First-principles data

Q: What does r2SCAN meta-GGA give for Mn2Co3Si in P-3m1?
A: The cell volume per atom is 11.1 Å³ per atom.

Q: What does r2SCAN meta-GGA give for Mn5B3 in I4/mcm?
A: The cell volume per atom is 9.1 Å³ per atom.

Task: estimate the r2SCAN meta-GGA result for orthorhombic ZnAs.
Answer: cell volume per atom 19.4 Å³ per atom
Measurements on it find a volume of 19.49 Å³/atom (300 K, diffraction).

Q: What does r2SCAN+rVV10 give for CrNi₈ intermetallic in I4/mmm, No. 139?
A: The cell volume per atom is 10.6 Å³ per atom.

Task: estimate the r2SCAN meta-GGA result for orthorhombic Fe₃B.
Answer: cell volume per atom 9.9 Å³ per atom

Q: What does r2SCAN meta-GGA give for the copper niobium telluride CuNbTe₂ in P2₁/m, No. 11?
A: The cell volume per atom is 22.7 Å³ per atom.

Q: What does DFT (PBEsol) give for the potassium hafnium oxide K₂HfO₃ in Pnma, No. 62?
A: The cell volume per atom is 17.4 Å³ per atom.

Task: estimate the r2SCAN+rVV10 result for the barium calcium iodide BaCaI₄ in P2/c, No. 13.
Answer: cell volume per atom 43.4 Å³ per atom

Task: estimate the DFT (PBEsol) result for SrNi4Sn2 in I4/mcm.
Answer: cell volume per atom 16.6 Å³ per atom

Q: What does r2SCAN meta-GGA give for the scandium manganese carbide Sc₃MnC₄ in Immm, No. 71?
A: The cell volume per atom is 11.4 Å³ per atom.

Task: estimate the r2SCAN meta-GGA result for Mg₃Se₂S in Cmc2₁, No. 36.
Answer: cell volume per atom 25.0 Å³ per atom

Task: estimate the r2SCAN+D4 result for Y2Te3 in R-3m.
Answer: cell volume per atom 35.0 Å³ per atom

Task: estimate the r2SCAN meta-GGA result for YMgIn₂ intermetallic in I4̄2m, No. 121.
Answer: cell volume per atom 25.1 Å³ per atom

Task: estimate the r2SCAN meta-GGA result for ZnAlAsSe in Pmn2₁, No. 31.
Answer: cell volume per atom 22.8 Å³ per atom

Q: What does r2SCAN meta-GGA give for the europium titanium oxide EuTiO₃ in Pm3̄m, No. 221?
A: The cell volume per atom is 11.9 Å³ per atom.
When it is measured, the volume is 11.91 Å³/atom (diffraction).

Task: estimate the r2SCAN+rVV10 result for Sc₃SbTe₂ in R3̄m, No. 166.
Answer: cell volume per atom 25.3 Å³ per atom